GaAlSb2 (space group Cm), +1.6% uniaxial strain along [001], other dimensions held
functional: LDA
remark: doubtful: the gap is so narrow that the bands may be inverted
hole effective mass (harmonic mean over directions): 0.103 m₀

rock salt silver chloride, [001]–[110] shear strain: +1.5%
functional: GFN1-xTB (tight binding)
remark: doubtful
hole effective mass (harmonic mean over directions): 0.935 m₀

GeSi2O6 (space group C222)
functional: GLLB-SC
remark: doubtful
hole effective mass (harmonic mean over directions): 4.068 m₀

CrO (space group P42/mmc), +1.6% biaxial strain in the (001) plane, other dimensions held
functional: r2SCAN
remark: doubtful
hole effective mass (harmonic mean over directions): 4.483 m₀

Cs2Pb2Cl3Br3 (space group Pmmm), +2.4% uniaxial strain along [010]
functional: PBEsol
hole effective mass (harmonic mean over directions): 0.160 m₀
strain-induced change in total energy: 2.988 meV per atom
applied uniaxial stress (σ > 0 for tension): 1.095 GPa

aluminum nitride (space group F$\bar{4}$3m, no. 216)
functional: PW91
hole effective mass (harmonic mean over directions): 0.659 m₀

zinc oxide, under uniaxial strain of +2% in the [1$\bar{1}$00] direction, other dimensions fixed
functional: r²SCAN+D3(BJ)-ATM
hole effective mass (harmonic mean over directions): 0.558 m₀
strain-induced change in total energy: 3.010 meV per atom
applied uniaxial stress (σ > 0 for tension): 4.135 GPa
measured: unstrained ZnO (wurtzite, P63mc): hole mass 0.59 m_e

Cs3Bi (space group Fm-3m)
functional: r2SCAN
hole effective mass (harmonic mean over directions): 0.779 m₀

calcium strontium tin oxide (CaSrSn$_2$O$_6$) (space group P4/mmm, no. 123), at 3 GPa
functional: TPSS
remark: doubtful
hole effective mass (harmonic mean over directions): 0.993 m₀

rutile germanium dioxide (space group P4$_2$/mnm, no. 136), uniaxial strain ε = +0.8% along [100]
functional: GLLB-SC
hole effective mass (harmonic mean over directions): 1.629 m₀

3R-gallium selenide, (0001) biaxial strain, ε = +1%
functional: PBE+D3
hole effective mass (harmonic mean over directions): 0.173 m₀
strain-induced change in total energy: 1.562 meV per atom
mean biaxial stress (tension positive): 1.029 GPa
measured: GaSe (phase not stated): hole mass 0.5 m_e (density-of-states, approximate value, p-type, Hall constant)

indium gallium selenide (InGaSe$_2$) (space group P3m1, no. 156)
functional: r²SCAN+rVV10
hole effective mass (harmonic mean over directions): 0.232 m₀

wurtzite aluminum phosphide (space group P6$_3$mc, no. 186), constrained to the GaP lattice
functional: PBE+D3(BJ)
hole effective mass (harmonic mean over directions): 0.448 m₀

sodium zinc oxide (Na$_2$Zn$_2$O$_3$) (space group P4$_3$2$_1$2, no. 96)
functional: r2SCAN
hole effective mass (harmonic mean over directions): 1.006 m₀

K$_2$NbO$_6$Sb (space group Fm$\bar{3}$m, no. 225)
functional: r2SCAN
remark: doubtful
hole effective mass (harmonic mean over directions): 1.388 m₀

Al3InN4 (space group Cm), +0.75% uniaxial strain along [010]
functional: mBJ
remark: doubtful
hole effective mass (harmonic mean over directions): 1.256 m₀

alpha-beryllium bromide
functional: r²SCAN+D3(BJ)
hole effective mass (harmonic mean over directions): 2.493 m₀

C$_2$HfSi (space group P3m1, no. 156)
functional: PBE
hole effective mass (harmonic mean over directions): 0.845 m₀
Voigt–Reuss–Hill shear modulus: 48.29 GPa
aggregate Young's modulus Y (VRH): 131.9 GPa
C$_{11}$: 283.9 GPa
C$_{12}$: 92.90 GPa

strontium zirconium tin oxide (Sr$_2$ZrSnO$_6$) (space group P4/mmm, no. 123)
functional: AM05
remark: doubtful
hole effective mass (harmonic mean over directions): 1.315 m₀

AgLiNbO$_6$Ta (space group R3, no. 146), uniaxial strain ε = +1% along [0001]
functional: PBE
remark: doubtful
hole effective mass (harmonic mean over directions): 1.818 m₀

magnesium cadmium zinc telluride (MgCdZn$_2$Te$_4$) (space group Pm, no. 6)
functional: PBEsol
hole effective mass (harmonic mean over directions): 0.229 m₀
Voigt–Reuss–Hill shear modulus: 16.96 GPa
aggregate Young's modulus Y (VRH): 45.02 GPa
ν$_{VRH}$: 0.327
longitudinal sound velocity v$_l$ (polycrystalline): 3.549 km s⁻¹

ZrTiO4 (space group C2/m), +0.8% uniaxial strain along [010]
functional: PBE
hole effective mass (harmonic mean over directions): 2.703 m₀

Al$_5$As$_6$Ga$_2$InSb$_2$ (space group Pm, no. 6)
functional: PBEsol
hole effective mass (harmonic mean over directions): 0.287 m₀

lead selenide, free-standing 2D crystal, -1.2% in-plane biaxial strain
functional: PBEsol
hole effective mass (harmonic mean over directions): 0.104 m₀
strain-induced change in total energy: 3.745 meV per atom
average in-plane stress σ$_{2D}$ (+ tensile, − compressive): -1.097 N/m

SSe$_5$Sn$_3$ (space group R3, no. 146), (0001) biaxial strain, ε = -0.75%
functional: PBE+D3(BJ)
hole effective mass (harmonic mean over directions): 0.605 m₀
strain-induced change in total energy: 1.062 meV per atom
mean biaxial stress (tension positive): -0.903 GPa

indium gallium aluminum oxide (InGa$_2$AlO$_6$) (space group Cm, no. 8), at 6 GPa
functional: PBE
remark: doubtful
hole effective mass (harmonic mean over directions): 1.520 m₀

ZnHfO3 (space group R3c)
functional: TPSS
hole effective mass (harmonic mean over directions): 2.673 m₀

Br$_2$K$_2$Na$_2$O (space group I4/mmm, no. 139)
functional: PBE+D3(BJ)
remark: doubtful
hole effective mass (harmonic mean over directions): 1.504 m₀

gallium aluminum phosphide (Ga$_5$AlP$_6$) (space group P31m, no. 157)
functional: LDA
hole effective mass (harmonic mean over directions): 0.274 m₀

2H-WSe2 (space group P63/mmc)
functional: PBEsol
hole effective mass (harmonic mean over directions): 0.833 m₀
measured: WSe2 (2H (Bernal-stacked) bilayer, P63/mmc): hole mass 0.38 m_e (few layers, 2 layers, scanning SET compressibility)

Bi$_3$SbTe$_6$, free-standing 2D crystal, +1.6% in-plane biaxial strain
functional: PBEsol
remark: doubtful
hole effective mass (harmonic mean over directions): 0.496 m₀

HfGeSi4N8 (space group I-4), +1.5% uniaxial strain along [001], other dimensions held
functional: PBEsol
remark: doubtful
hole effective mass (harmonic mean over directions): 2.411 m₀